Simulation summary

DFT-LDA run on Co2IrGa2 (space group P4/mmm, #123) finished: volume = 11.9 Å³ per atom
GGA-PBE run on CsI3 (space group Cmcm) finished: volume = 64.0 Å³ per atom [experiment: CsI3 (Pnma): volume = 47.45 Å³/atom (diffraction)]
r2SCAN+U+rVV10 run on Mn2AsBr (space group P-3m1, #164) finished: volume = 22.6 Å³ per atom
r²SCAN run on YPtZn2 (space group Pmma, #51) finished: volume = 17.7 Å³ per atom
r²SCAN run on Lu3InO6 (space group R-3, #148) finished: volume = 13.7 Å³ per atom
r2SCAN+rVV10 run on KTl5S3 (space group P31m, #157) finished: volume = 30.3 Å³ per atom
r²SCAN run on perovskite RbYbF3 finished: volume = 18.7 Å³ per atom
r²SCAN run on MgCoNi5Ge (space group Immm, #71) finished: volume = 11.4 Å³ per atom
r2SCAN+rVV10 run on Cu2MgGeSe4 (space group I-4) finished: volume = 22.3 Å³ per atom
GGA-PBE run on Re3P (space group C2/m, #12) finished: volume = 14.3 Å³ per atom
r²SCAN run on SrCaTiO4 (space group Ama2, #40) finished: volume = 15.0 Å³ per atom
r²SCAN run on NaCu2S2 (space group P-3m1, #164) finished: volume = 17.0 Å³ per atom